Computed values

1. AsSBr in P-1: rVV10 atomic volume 25.9 Å3/atom
2. TiCu in Cmmm: DFT-LDA (remark: doubtful: it includes the strain energy of another functional's geometry) formation energy per atom -0.06 eV per atom [measured: TiCu (P4/nmm): formation enthalpy -22.25 kJ/mol (calorimetry)]